PBE run on ScYO3 (space group R-3c), at 10 GPa finished: dilatation ΔV/V = -7.479 %
r2SCAN run on RbBiF6 (space group R-3) finished: volume = 16.7 Å^3/atom [lab value: volume 16.93 Å³/atom (diffraction)]
rSCAN run on In3AlO6 (space group R3) finished: calculated bandgap = 2.14 eV
PBEsol run on HfSnO4 (space group Cmmm), +3% biaxial strain in the (001) plane finished: volume = 13.0 Å^3/atom